First-principles data

According to r²SCAN+rVV10, monoclinic Na2ZnGeO4 [Pc] has a G-modulus of 28 GPa and a modulus of elasticity in tension of 76 GPa.
According to r2SCAN, the (2 1 1) face of tetragonal La2MgSi2 [P4/mbm] has a work function of 3.16 eV.
According to HSE06, Mg7NiO8 [P4/mmm] has a cell volume per atom of 9.2 A^3/atom.
According to r2SCAN, the (1 3 1) face of orthorhombic TiGeSi [Cmcm] has a work function of 4.46 eV.
At the r2SCAN level, Hf4Ru12C3 [P4/mmm] shows a G-modulus of 150 GPa and a modulus of elasticity in tension of 381 GPa.
According to r²SCAN0, famatinite Cu3SbS4 [I-42m] has a ΔH_f of -0.40 eV per atom. When it is measured, the formation enthalpy is -248 kJ/mol (powder, 298 K, EMF).
According to r²SCAN+rVV10, the (11-28) surface of Sc2BiSe [P63/mmc] has a specific surface energy of 0.99 J/m².
At the r2SCAN level, rhombohedral Mo3Se3Br [R-3] shows a ΔH_f of -0.66 eV per atom.
According to r2SCAN, the (20-21) surface of Re3Co [P63/mmc] has a specific surface energy of 3.45 J/m².
According to r2SCAN, rhombohedral ZrGa8C7 [R-3m] has a B_0 of 156 GPa.
According to HSE06, tetragonal HfSiO4 [I4_1/amd] has a high-frequency relative permittivity of 3.53, a lowest Γ-point optical vibrational wavenumber of 150 cm⁻¹ and a highest phonon frequency at Γ with the non-analytical term correction of 1118 cm⁻¹. In experiments on HfSiO4 (phase not stated), the electronic permittivity is 3.8.
At the HSE06+D3 level, cubic Nd3Au3Sb4 [I-43d] (remark: 4f levels left out) shows a calculated lowest direct bandgap of 1.13 eV.
According to r2SCAN, orthorhombic Hf2NbTl [Cmcm] has a weighted surface energy of the Wulff shape of 1.68 J/m², a fraction of the Wulff shape covered by the predominant {hkl} family of 31 %, a Wulff shape flatness of 1.09, an elongation of the Wulff shape of 1.12, an equilibrium morphology sphericity of 0.94 and a ΔE_f (5 nm particle) of 0.272 eV per atom.
At the r²SCANh level, monoclinic Ba3GeCl2 [C2/m] shows a ΔH_f of -1.80 eV per atom.
At the r2SCAN level, orthorhombic Hf3MoZn2 [Cmmm] shows a ΔH_f of -0.22 eV per atom.
According to an optimally tuned hybrid (PBE-based, with a spin-orbit correction), rhombohedral Tl2GeTeO6 [R3] has a calculated E_g^dir − E_g (optimally tuned hybrid) of 0.34 eV.
According to r²SCAN+rVV10, tetragonal YScBiO [P4/nmm] (remark: the magnetic order is undecided) has a largest local moment of 0.61 μB, a magnetic polarization J of 0.13 T, an unsigned degree of spin polarisation at E_F of 64 % and a magnetic energy difference ΔE = E_other − E_FM (lowest-energy other order) of 3 meV per magnetic atom.
According to r2SCAN, Sb at an interstitial site in cubic Co10GaB3 [Fm-3m] (remark: with one Ga atom pushed out of its site) has a volume occupied by a single inserted Sb atom of 10.2 Å³.
At the r2SCAN level, monoclinic AgAuSe [C2/m] shows a cell volume per atom of 23.0 A^3/atom.
According to r2SCAN, monoclinic Nb2S3 [P2_1/m] has a calculated density of 5.14 g/cm^3, a decomposition energy ΔE_d (compound minus competing phases) of 80 meV atom⁻¹, an atomization energy per atom of 5.61 eV per atom and a D(E_F) of 0.43 per eV per atom. Experiment gives Nb2S3 (phase not stated) a density of 5.9 g/cm³ (pycnometry).
According to r²SCAN+rVV10, the (1 1 0) face of cubic Sn6SiO8 [F-43m] (remark: the crystal distorts in a learned potential) has an E_vac − E_CBM (semilocal DFT) of 3.08 eV and a VBM depth below vacuum (semi-local functional) of 4.66 eV.
At the r2SCAN level, trigonal BaCoO2 [P3_121] shows a cell volume per atom of 16.6 A^3/atom. In experiments on BaCoO2 (P3121), the volume is 16.62 Å³/atom (diffraction).
According to r2SCAN, rhombohedral Ba2SrV2O8 [R3m] has a cell volume per atom of 15.2 A^3/atom.
According to HSE06, hexagonal Ti4Ga3C6 [P6_3/mmc] has a calculated band gap E_g of 0.00 eV.